Computed values

## Sc2SiGeO7 (space group Cm), -2.25% biaxial strain in the (001) plane, other dimensions held
DFT-HSE06 results
theoretical smallest direct gap: 6.937 eV

## ordered GaP0.25As0.5Sb0.25 (space group No. 121)
HISS+SOC results
theoretical smallest direct gap: 1.488 eV

## Be2SnGeP4 (space group I-4), -0.5% biaxial strain in the (001) plane
DD-RSH-CAM results
theoretical smallest direct gap: 1.818 eV

## ordered BeCdSe1.5S0.5 (space group No. 8), lattice fixed to that of Be2Zn2Se3S
DFT-HSE06 results
theoretical smallest direct gap: 2.972 eV

## Zn2MgSeTe2 (space group No. 156), uniaxial [0001] strain of +2.4%
DFT-PBEsol results
theoretical smallest direct gap: 0.399 eV

## rubidium sodium aluminum fluoride (Rb2NaAlF6) (space group No. 164)
DD-r2SCANH+SOC results
theoretical smallest direct gap: 12.57 eV

## K2Fr2OBr2 (space group No. 139), lattice fixed to that of Fr2K2OI2
DFT-HSE06 results
theoretical smallest direct gap: 2.137 eV

## InSbTe3 (space group No. 11), lattice fixed to that of BiSbTe3
WC results
remark: doubtful: the gap is so narrow that the bands may be crossed or inverted
theoretical smallest direct gap: 0.488 eV

## cesium strontium fluoride (Cs2SrF4) (space group No. 139), +0.5% biaxial strain parallel to (001)
TASK results
theoretical smallest direct gap: 9.234 eV

## YAg2GaS4 (space group I-4), on the lattice of ScAg2GaS4
DFT-PBEsol results
theoretical smallest direct gap: 1.775 eV

## Sc2S2Te (space group No. 71), ε_biax = +4.5% in the (100) plane, all other strains zero
DFT-HSE06 results
theoretical smallest direct gap: 2.194 eV

## barium zirconate (space group No. 20), lattice fixed to that of BaTiO3
DFT-PBEsol results
theoretical smallest direct gap: 3.021 eV
measured: unstrained BaZrO3 (cubic perovskite, Pm-3m): smallest direct gap 4.89 eV (UV-visible transmittance)

## ordered NaMg0.5Zn0.5As (space group No. 115)
DD-PBE0 results
theoretical smallest direct gap: 1.034 eV

## indium gallium arsenide (InGa6As7) (space group No. 160)
revPBE0+SOC results
theoretical smallest direct gap: 1.437 eV

## rubidium sodium magnesium oxide (RbNaMgO2) (space group No. 15), under 10 GPa pressure
MVS results
theoretical smallest direct gap: 4.654 eV

## beta-cristobalite-type GeO2 (space group I-42d)
r2SCAN0 results
theoretical smallest direct gap: 7.135 eV
measured: GeO2 (rutile, P42/mnm): band gap 4.68 eV (10 K, optical absorption)

## sodium hexafluorostannate (space group No. 162), lattice fixed to that of Na2TiF6
rMS-RPBEl results
theoretical smallest direct gap: 5.848 eV

## potassium lithium platinum oxide (K2Li2PtO4) (space group No. 12)
MGGAC results
theoretical smallest direct gap: 2.350 eV

## CaSnSe2 (space group R-3m)
r2SCAN0 results
theoretical smallest direct gap: 2.237 eV

## ordered AlP0.2As0.2Sb0.6 (space group No. 44), under 1 GPa pressure
HISS+SOC results
theoretical smallest direct gap: 1.554 eV

## MgC2 (space group C2/m)
DFT (LDA) results
theoretical smallest direct gap: 3.477 eV

## cooperite (platinum(II) sulfide), -2.4% biaxial strain parallel to (110)
DFT-HSE06 results
theoretical smallest direct gap: 1.954 eV
strain energy: 10.93 meV atom⁻¹
average in-plane stress (tensile positive): -3.889 GPa
measured: unstrained PtS (P42/mmc): optical gap 0.8 eV (300 K, direct)

## Mg2Cd3Se3Te2 (space group R3m), -1.2% uniaxial strain along [0001]
mTASK results
theoretical smallest direct gap: 1.885 eV

## Li2AuH5 (space group I4mm)
CAM-B3LYP results
theoretical smallest direct gap: 5.877 eV

## LiHfNO (space group Pmmn), on the lattice of LiTiNO
TPSSh results
theoretical smallest direct gap: 1.870 eV

## yttrium orthoaluminate (space group No. 26)
evGW@r2SCAN results
theoretical smallest direct gap: 7.134 eV

## Mg2Zn2S3Te (space group Amm2), at 2 GPa
DFT-PBEsol results
theoretical smallest direct gap: 0.989 eV

## cadmium lead telluride (CdPbTe2) (space group No. 160)
BEEF-vdW results
theoretical smallest direct gap: 1.074 eV

## In2BP3 (space group No. 119), ε_biax = -1.5% in the (001) plane, all other strains zero
DFT-HSE06 results
theoretical smallest direct gap: 1.096 eV

## K2TeI4 (space group No. 139)
DFT-HSE06 results
theoretical smallest direct gap: 2.345 eV
harmonic average of the effective mass of holes over crystal directions: 3.107 m₀

## scandium nickel arsenide (ScNiAs) (space group No. 216), -1.5% biaxial strain parallel to (001)
DFT-HSE06 results
theoretical smallest direct gap: 1.613 eV

## ordered GeS0.2Se0.6Te0.2 (space group No. 160), ε_biax = +1% in the (0001) plane, all other strains zero
DFT-PBEsol results
theoretical smallest direct gap: 0.362 eV